MgB4O7 (Cmcm), (100) surface, ending in O over B, from the bulk band edges
functional: r2SCAN
CBM depth below vacuum: 2.53 eV

(110)-oriented SrB4S7 surface (Pmn2_1), outermost layer B, subsurface S, from the bulk band edges
functional: HSE06
CBM depth below vacuum: 2.88 eV

alpha-CaAlF5 (C2/c), (110) surface, ending in F over F and F, from the bulk band edges
functional: r2SCAN
CBM depth below vacuum: 4.55 eV

Ag2FeGeSe4 (Pmn21), (110) surface, ending in Fe over Se, from the bulk band edges
functional: r2SCAN
CBM depth below vacuum: 4.66 eV

corundum-type Mg4Ta2O9 (P-3c1), (0001) surface, ending in Mg over 3 O, from the bulk band edges
functional: r2SCAN
CBM depth below vacuum: 0.86 eV

(100)-oriented Pb2O3 surface (P2_1/c), outermost layer Pb, subsurface O and O, from the bulk band edges
functional: r2SCAN
CBM depth below vacuum: 4.20 eV

sphalerite (ZnS), (110) facet, outermost layer ZnS, subsurface ZnS, from the bulk band edges
functional: r2SCAN
CBM depth below vacuum: 3.61 eV
lab value: electron affinity 3.8 eV ((110) face, photoemission ionisation energy minus band gap)

(110)-oriented In2S3 surface (I4_1/amd), outermost layer half a plane of In3S6, subsurface In, from the bulk band edges
functional: r2SCAN
CBM depth below vacuum: 5.20 eV

SrCaAuBi (F-43m), (111) surface, ending in half a plane of Au over Ca, from the bulk band edges
functional: r2SCAN+rVV10
CBM depth below vacuum: 2.81 eV

(210)-oriented luzonite-type InGa3As4 surface, outermost layer In (out of InGa), subsurface As, half a plane of Ga and As, from the bulk band edges
functional: r2SCAN+rVV10
CBM depth below vacuum: 3.98 eV

(10-11)-oriented Li3As surface (P6_3/mmc), outermost layer Li, subsurface 2 Li, from the bulk band edges
functional: r2SCAN
CBM depth below vacuum: 1.99 eV

(100)-oriented Ruddlesden-Popper Ba2SnO4 surface, outermost layer Ba2SnO4, subsurface Ba2SnO4, from the bulk band edges
functional: r2SCAN
CBM depth below vacuum: 1.17 eV

(20-3)-oriented SnC2O4 surface (C2/c), outermost layer O, subsurface C, from the bulk band edges
functional: HSE06
CBM depth below vacuum: 3.37 eV

RbTbS2 (R-3m), (0001) surface, ending in half a plane of Rb over S, from the bulk band edges
functional: r2SCAN+rVV10
remark: 4f levels left out
CBM depth below vacuum: -0.70 eV

(100)-oriented In8As7P surface (F-43m), outermost layer half a plane of In, subsurface As3P, from the bulk band edges
functional: HSE06
CBM depth below vacuum: 4.36 eV

(11-20)-oriented La3AgGeS7 surface (P6_3), outermost layer La, subsurface S, from the bulk band edges
functional: r2SCAN
CBM depth below vacuum: 2.16 eV